Formula, Space group, Case, Functional, Work function [eV], experiment
A15 Ta₃Sb(100) surface, -, -, r²SCAN+rVV10, 3.9, -
NbGe(100) surface, "P2₁3, #198", -, r2SCAN, 4.1, -
KAg₂Te₂(110) surface, "P2₁/m, #11", -, r²SCAN+rVV10, 4.4, -
Sc₂Pt(101) surface, "Pnma, #62", -, r2SCAN, 3.5, -
Hf₆C₅(101̄) surface, "C2/m, #12", -, r2SCAN, 3.5, -
SrAl₄(100) surface, "I4/mmm, #139", -, r²SCAN+rVV10, 3.7, "SrAl4 (body-centred tetragonal, I4/mmm): work function = 3.05 eV (film, (001) face, UPS secondary electron cutoff)"
Hf₃O(112̄3) surface, "R3̄c, #167", -, r²SCAN+rVV10, 4.0, -
Ti₂Mo₂C₃(201) surface, "C2/m, #12", -, r2SCAN, 3.9, -
CaZrPd₂(110) surface, "Fm3̄m, #225", -, r2SCAN, 3.1, -
Ta₂GeC(101̄0) surface, "P6₃/mmc, #194", -, r2SCAN, 4.0, -
Sc₅As₄Te(010) surface, "Immm, #71", -, r²SCAN+rVV10, 3.8, -
TiGeSb(112) surface, "P4/nmm, #129", -, r2SCAN, 4.5, -
Th₃Ge₂(310) surface, "P4/mbm, #127", -, r2SCAN, 3.3, -
Hf2Mn3Ni, R-3m, (01-12) surface, r2SCAN, 3.8, -
ZrTiAs(112) surface, "I4/mmm, #139", -, r2SCAN, 3.8, -
GaHf3N4, Pm-3m, (110) surface, r²SCAN+rVV10, 2.6, -
half-Heusler YPdBi(100) surface, "F4̄3m, #216", -, r²SCAN+rVV10, 3.6, -
FeSi-type ZrSb(110) surface, -, -, r2SCAN, 4.5, -
SmPt3B, P4mm, (110) surface, r2SCAN, 4.0, -
Y₅Ni₂Te₂(001) surface, "Cmcm, #63", non-spin-polarized, r2SCAN, 3.7, -
orthorhombic PdSn(102) surface, -, -, r2SCAN, 4.4, -
Sr₃Pd₂Cu(101) surface, "Pnma, #62", -, r2SCAN, 2.6, -
CuAu₈(211) surface, "I4/mmm, #139", -, r2SCAN, 5.0, -
Ti₃Nb₂Mo(010) surface, "P2₁/m, #11", -, r2SCAN, 4.5, -
RbAg₃Sb₂(100) surface, "C2/m, #12", -, r2SCAN, 3.6, -
Pd3Pt2, I4/mmm, (105) surface, PBEsol, 5.5, -
Cu₃Au₄Al(116) surface, "I4/mmm, #139", -, r2SCAN, 4.8, -
WRh(100) surface, "Pmma, #51", -, r2SCAN, 4.8, -
K₆PtSb₂(0001) surface, "R3̄m, #166", -, r²SCAN+rVV10, 1.7, -
ZrCu₂Cd(210) surface, "Fm3̄m, #225", -, r2SCAN, 3.8, -
Hg₂₇S₂₆Br(110) surface, "F4̄3m, #216", -, r2SCAN, 4.5, -
YWN₂(011) surface, "Pnma, #62", -, r2SCAN, 2.3, -